Compound	Symmetry	System	Method	Remark	Result	experimental value
Zn2SSe	Cm, #8	-	DFT-PBEsol	-	shortest interatomic distance 2.316 Å	-
CrVS4	P-6m2	neutral S vacancy (next to 3 V), 24-atom cell	PBE+D3(BJ)	doubtful	net spin magnetisation per cell 0.000 Bohr magnetons	-
GeSb2Te4	R-3m	(10-11) surface, 7.3 Å film	DFT-PBE	-	DOS within ~0.2 eV of E_F 0.509 states/eV per atom	-
α-molybdenum disilicide	-	-	DFT-r2SCAN	doubtful: it includes the strain energy of another functional's geometry	E_form -0.46 eV per atom	formation enthalpy = -0.4557 eV/atom (298 K)
(010)-oriented SiGeO4 surface	Cmmm, #65	12.4 Å slab	DFT-PBE	-	mean nearest-neighbour (NN) spacing 1.818 Å; distance between the top and bottom atomic planes of the slab 11.77 Å; shortest interatomic distance 1.716 Å	-
MoTiP2	Imm2, #44	-	DFT-PBEsol	-	polycrystalline transverse sound velocity 4.318 km/s; Debye characteristic temperature from elastic data 587.7 K	-
SnTiGe4Si2O16	Pmm2, #25	-	SCAN	-	conduction-band effective mass 1.31 m₀	-
AgNaCl2	P3m1, #156	Zn_{Ag} defect (site 2 of 3), sublattice concentration 1/9	DFT-PBEsol	-	a 3.948 Å; c 18.77 Å; mean dopant–neighbour distance over the 6 closest atoms 2.743 Å; relative change in mean atomic volume 0.336 %	-
W3S5Te	Cm, #8	2D form, 1L nanosheet	PBE+D3(BJ)	-	E_form -0.70 eV per atom	-
PtHfSSe3	Cm, #8	-	DFT-r2SCAN	-	orientationally averaged effective hole mass (harmonic average) 0.542 m₀	-
rock-salt hafnium nitride	Fm-3m, #225	-	DFT-r2SCAN	-	average volume per atom 11.5 Å3/atom	volume = 11.53 Å³/atom (diffraction)
Sn2RbKO3	R-3m, #166	-	DFT-PBEsol	-	orientationally averaged effective hole mass (harmonic average) 0.193 m₀; isotropic shear modulus μ (Hill approximation) 21.96 GPa; Young's modulus E in the Hill approximation 52.30 GPa; elastic constant C11 80.68 GPa; elastic constant C12 22.85 GPa; elastic constant C13 4.94 GPa	-
Cd2SeTe	R3m, #160	neutral Cd_{Te} defect, supercell size: 28 atoms, reference: pure elements	SevenNet-l3i5 (machine-learned potential)	-	formation enthalpy 1.99 eV	-
wurtzite BP	P63mc	(10-10) surface, 13.8 Å film	DFT (LDA)	doubtful: it includes the strain energy of another functional's geometry	surface energy per unit area 1.73 J/m2	-
GeSb2STe3	R3m, #160	Bi_{Sb} defect (next to 6 Te), sublattice concentration 1/8	DFT (LDA)	doubtful: it includes the strain energy of another functional's geometry	substitution energy E_sub -0.17 eV	-
Mo	Im-3m	Ta substituting for Mo, 3.12% Ta	DFT-PBE	-	a 3.163 Å; mean dopant–neighbour distance over the 8 closest atoms 2.762 Å; relative change in mean atomic volume 0.492 %	-
Al4GeO8	C2/m, #12	-	MACE-MPA-0 (machine-learned potential)	-	E_form -2.86 eV per atom	-
α-GeTe	R3m	(11-20) surface, 8.4 Å film	PET-OMat-S (machine-learned potential)	-	surface energy per unit area 0.22 J/m2	-
MoNbS3Se	P3m1, #156	P_{S} defect (site 3 of 3), sublattice concentration 1/12	PBE+D3(BJ)	-	a 3.251 Å; c 12.16 Å; mean dopant–neighbour distance over the 3 closest atoms 2.428 Å; relative change in mean atomic volume -0.004 %	-
Ge2PbC3	P3m1, #156	neutral V_{C} defect (site 2 of 3), supercell size: 24 atoms, reference: pure elements	MACE-MPA-0 (machine-learned potential)	doubtful: it relaxed to a cell whose proportions differ from the given one's by over 8%	formation enthalpy -1.39 eV	-
Pt4Si3Ge	Pm, #6	-	DFT-PBE	doubtful: it includes the strain energy of another functional's geometry	E_form -0.57 eV per atom	-
orthorhombic BaCl2	Pnma	(001) surface, 4.7 Å film	PET-MAD-S 1.6 (machine-learned potential)	-	surface energy per unit area 0.21 J/m2	-
(110)-oriented zinc-blende cadmium telluride surface	F-43m, #216	11.7 Å slab	HSE06@PBE	-	ionisation energy 5.69 eV	ionisation energy = 5.8 eV ((110) face)
3R-WS2	R3m	sheet, 1 layer	PBE+D3(BJ)	-	cleavage energy 0.55 J/m2	-